First-principles data

According to r²SCAN+D3(BJ), a free-standing 2D crystal of S1 Sb2 Te2 (R3m) (thickness 1 layer) (remark: doubtful) has an E_vac − E_CBM of 4.88 eV. At the rev-vdW-DF2 level, a (001)-oriented slab of dicopper antimonide (slab thickness of about 12 Å) shows a theoretical bandgap energy of 0.00 eV. According to PBEsol, neutral antisite niobium on the tantalum sublattice (Nb_Ta) in ordered LiTa₀.₅Nb₀.₅O₃ (R3) (relative to the pure elements, supercell of 40 atoms) (remark: doubtful: it includes the strain energy of another functional's geometry) has an E_form of 0.43 eV. At the PBEsol level, the (11-20) surface of ScZnAlO4 (R3m) (8.0 Å film) shows an E_vac − E_CBM of 2.85 eV. At the HSE06@PBE level, GeSiO4 (P21/c) shows a theoretical bandgap energy of 4.56 eV. According to EAM (force field), the (010) Mo2 W1 surface (C2/m) (thickness t = 8.9 Å) has a surface energy σ of 2.32 J m⁻². According to PBE, antimony replacing tantalum (Sb_Ta) in a sheet of tantalum(IV) selenide (25% Sb doping) has a thickness excluding van der Waals radii of 3.429 Å, an average bond length at the dopant site (6 nearest neighbors) of 2.806 Å and a per-atom area change ΔA/A_0 of 7.354 %. At the PBE level, aluminum replacing silicon (Al_Si) (site 3 of 4) in ordered Si₀.₅Ge₀.₅ (P1) (1 in every 16 substituted) shows a ΔE_sub of 0.60 eV. According to HSE06@PBE, a neutral vacancy on the oxygen sublattice (V_O) in argutite (germanium oxide) (24-site supercell) has a theoretical largest eigenvalue gap in the neighborhood of the Fermi level of 1.856 eV and a theoretical energy separation between the highest filled and lowest empty states of 1.856 eV. In experiments on undoped GeO2 (rutile, P42/mnm), the band gap is 4.68 eV (10 K, optical absorption). At the PBEsol level, C1 N3 Ta2 V2 (Fmm2) shows an E_form of -1.02 eV/atom. According to PBEsol, barium titanium oxide (Pmm2) (biaxially strained by +1.5% in the (100) plane) has a length of lattice vector a of 3.927 Å, a unit cell dimension b of 4.017 Å and a c-axis lattice parameter of 4.113 Å. According to TPSS, a neutral aluminum self-interstitial (Alᵢ) in Al5 In1 Sb6 (C222) (relative to the pure elements, supercell of 24 atoms) (remark: doubtful: it includes the strain energy of another functional's geometry) has an E_form of 2.41 eV. According to PBEsol, vanadium replacing titanium (site 1 of 2) in C4 Ti3 W1 (R3̄m) (16.7% V doping) has a length of lattice vector a of 3.026 Å, a c-axis lattice parameter of 29.76 Å, an average bond length at the dopant site (6 nearest neighbors) of 2.099 Å and a relative change in volume per atom of -1.423 %. At the rev-vdW-DF2 level, a sheet of TaNbW2S8 shows a DOS near E_F (about ±0.4 eV) of 0.401 states/eV per atom. At the SCAN level, a neutral As vacancy in CaAuAs (P63/mmc) (24-atom cell, from the pure elements) (remark: doubtful: it includes the strain energy of another functional's geometry) shows an E_form of 2.66 eV. At the PET-OMat-S (machine-learned potential) level, ordered Zr₀.₂₅Ti₀.₇₅B₂ (P6/mmm) shows an E_form of -1.00 eV/atom.